Within B3PW91, AlVO4 (F-43m, #216) is found to have a calculated band-gap energy of 5.33 eV. Zn4SSe2Te (Pmm2, #25) was studied in PBE0, where its calculated band-gap energy equals 2.66 eV. Within LDA, C (Fd-3m) is found to have a calculated band-gap energy of 4.16 eV. When it is measured, the band gap is 5.45 eV (diamond, undoped). Within optB86b-vdW, Hf2ZnN (R-3m, #166) (-1.2% biaxial strain in the (0001) plane) is found to have a calculated band-gap energy of 0.00 eV. Within rev-vdW-DF2, Cd3Hg3S2Se4 (P3m1, #156) is found to have a calculated band-gap energy of 0.00 eV. Within r2SCAN+SOC, NbMnTe4 (P2/m) (on the lattice of IrMnTe4) is found to have a calculated band-gap energy of 0.00 eV. Sc4MgAg (P4/mmm, #123) was studied in HSE06, where its calculated band-gap energy equals 0.00 eV. Mo6PtRh (Pm-3) was studied in r²SCAN, where its calculated band-gap energy equals 0.00 eV. Within HSE06+D3(BJ), In4SeS5 (Cm, #8) is found to have a calculated band-gap energy of 1.65 eV. MgTi2Ir3 (P4/mmm, #123) was studied in HSE06, where its calculated band-gap energy equals 0.00 eV. SrCdO2 (R-3m, #166) was studied in PBE0, where its calculated band-gap energy equals 3.81 eV. 2H-WTe2 (P6_3/mmc, #194) was studied in CAM-B3LYP, where its calculated band-gap energy equals 3.55 eV. In the lab, WTe2 (1T' monolayer, Pmn21) shows a band gap of 0.06 eV (monolayer, film, doped, ARPES). Within rVV10, GeAs2Te4 (R-3m, #166) (+2.4% biaxial strain in the (0001) plane, other dimensions held) is found to have a calculated band-gap energy of 0.16 eV. CdO (Pm-3n, #223) was studied in r2SCANh, where its calculated band-gap energy equals 1.27 eV. When CdO (Fm-3m) is measured, the optical gap is 2.3 eV. Within WC, La4SnGe3 (Cm) (-3% biaxial strain in the (010) plane, other dimensions held) is found to have a calculated band-gap energy of 0.00 eV. Within r²SCAN, LaLuO3 (Pnma) is found to have a calculated band-gap energy of 4.65 eV. In the lab, it shows an optical gap of 5.6 eV (perovskite). Ta2CrFe (Fm-3m, #225) was studied in LDA, where its calculated band-gap energy equals 0.00 eV. Within PBEsol0, Ni2GeO4 (Fd-3m, #227) (+2% biaxial strain in the (001) plane) is found to have a calculated band-gap energy of 4.39 eV. Sc4TiO4 (I4/m, #87) (on the lattice of Sc4TiN4) was studied in r²SCAN, where its calculated band-gap energy equals 0.00 eV. CaIn2Si2 (C2/m, #12) was studied in HSE06, where its calculated band-gap energy equals 0.00 eV. Within DD-RSH-CAM, InSbSSe2 (P3m1, #156) is found to have a calculated band-gap energy of 0.77 eV. Y3Sc2InN6 (C2/m, #12) was studied in DD-PBE0, where its calculated band-gap energy equals 1.43 eV. SrCaPd2Au8 (Imm2, #44) was studied in HSE06, where its calculated band-gap energy equals 0.00 eV. Cs4SeTe (P4/mmm, #123) was studied in PBEsol, where its calculated band-gap energy equals 1.80 eV. Within rVV10, ZrSn2S5Se (P3m1, #156) (+1.6% biaxial strain in the (0001) plane) is found to have a calculated band-gap energy of 0.72 eV. MoF3 (R-3c, #167) was studied in PBE0 (remark: not the ground state), where its calculated band-gap energy equals 4.07 eV. Within rev-vdW-DF2, WSSe (Cm, #8) is found to have a calculated band-gap energy of 0.97 eV. Experiment gives WSSe (P3m1) an optical gap of 1.9 eV (film, 1 layer, 0 K, photoluminescence). Within PBEsol, BaMg2S3 (P-3m1, #164) is found to have a calculated band-gap energy of 1.53 eV. Within M08-HX, Cd4Hg2STe5 (P3m1, #156) (-2% biaxial strain in the (0001) plane) is found to have a calculated band-gap energy of 2.40 eV. PtMg2 (Fm-3m, #225) was studied in r2SCAN+SOC, where its calculated band-gap energy equals 0.00 eV. PdAu2Cu9 (P-3m1) was studied in r2SCAN+SOC, where its calculated band-gap energy equals 0.00 eV. La7In (Fm-3m, #225) (+3% uniaxial strain along [110]) was studied in r²SCAN, where its calculated band-gap energy equals 0.00 eV.